Compound & Space group & System & Method & Cell volume per atom [Å³/atom] & experimental value \\
\hline
TlC₄O₂F₂ & P1̄ & -0.75% uniaxial strain along [010] & r2SCAN & 13 & unstrained TlC4O2F2 (P-1): volume = 13.59 Å³/atom (293 K, diffraction) \\
Sc4AgNi2Zn & R-3m & - & BEEF-vdW & 18 & - \\
InGa₃BSb₅ & R3m & - & r2SCAN & 28 & - \\
Ta₄Mo₃ intermetallic & I4/mmm & +1% uniaxial strain along [100] & EAM (force field) & 17 & - \\
CoAu₃Ta₄ intermetallic & P3̄m1 & - & PET-OMat-S (machine-learned potential) & 19 & - \\
sodium indium bismuth iodide (Na₂InBiI₆) & R3 & +0.5% biaxial strain in the (0001) plane & CHGNet 0.3.0 (machine-learned potential) & 44 & - \\
hafnium niobium tantalum carbide (HfNb₂Ta₆C₆) & Immm & - & PBEsol & 13 & - \\
CsTlHg2Sb2 & P-3m1 & - & PBEsol & 34 & - \\
Au4Cu & I4/mmm & - & EAM (force field) & 16 & - \\
ordered WSTe₀.₇₅Se₀.₂₅ & Cm & -1.6% uniaxial strain along [010] & r2SCAN+D3(BJ) & 21 & - \\
Pd₃Pb₄ intermetallic & R3̄m & - & PET-MAD-S 1.6 (machine-learned potential) & 24 & - \\
Bi2Sb2S3Te3 & P2/m & - & r2SCAN+D3(BJ) & 30 & - \\
cesium gold selenide (CsAuSe₂) & P4/mbm & at 1.5 GPa & HSE06 & 31 & - \\
ordered Rb₁.₅Cs₀.₅AgBi & Pm & - & LDA & 37 & - \\
C5H9NO3S & P1 & at 4.5 GPa & HSE06+D3(BJ) & 8 & C5H9NO3S (P1) at ambient pressure: volume = 9.70 Å³/atom (298 K, diffraction) \\
niobium carbide (Nb₃C₂) & P4/mbm & - & HSE06 & 12 & - \\